Computed values

1. HgTe [P3221]: LDA V/N 28.5 Å^3/atom; vs lab value: HgTe (F-43m): volume 33.70 Å³/atom (diffraction)
2. In₂Ga₃As₂Sb₃ [R3m]: GAM V/N 31.5 Å^3/atom
3. tungsten(IV) sulfide (WS₂) [P-6m2], at 1.5 GPa: r2SCAN+D3(BJ) V/N 18.9 Å^3/atom; vs lab value: WS2 (R3m) at ambient pressure: volume 17.74 Å³/atom (diffraction)
4. HgSnGePAs [Pm]: SOGGA V/N 23.4 Å^3/atom
5. ZrSnPt2Se8 [C2/m]: r2SCAN+rVV10 V/N 24.2 Å^3/atom
6. NbSeSH [R3m], -4.5% uniaxial deformation along [11-20]: rVV10 V/N 16.0 Å^3/atom
7. In₇GaSe₄S₄ [P3m1], at 0.5 GPa: CHGNet 0.3.0+D3(BJ) (machine-learned potential) V/N 26.2 Å^3/atom
8. LaAg₃O₄ [Pm-3n]: SevenNet-0 (machine-learned potential) V/N 14.6 Å^3/atom
9. ZrMnIr [Imma]: MACE-MPA-0 (machine-learned potential) V/N 16.1 Å^3/atom
10. 27H-SiC [P3m1], +1% biaxial strain in the (0001) plane: HSE06 V/N 10.5 Å^3/atom; vs lab value: unstrained SiC (R3m): volume 10.33 Å³/atom (diffraction)
11. C₄N₅Se₃ [P-1], at 4.5 GPa: LDA V/N 11.8 Å^3/atom
12. Zr₃Co₂PdAl₃ [P-62m]: r2SCAN V/N 16.3 Å^3/atom
13. BaSrSc₄O₈ [P-31m]: LAK V/N 17.1 Å^3/atom
14. Hf₄Ru₅Li [P4/mmm]: MACE-MPA-0 (machine-learned potential) V/N 16.3 Å^3/atom
15. cobalt arsenide sulfide (CoAsS) [Pmn2₁]: PET-OMat-S (machine-learned potential) V/N 15.0 Å^3/atom; vs lab value: CoAsS (Pca21): volume 14.49 Å³/atom (diffraction)
16. bcc elemental tin: GFN1-xTB (tight binding) V/N 19.7 Å^3/atom; vs lab value: Sn (I41/amd): volume 27.05 Å³/atom (diffraction)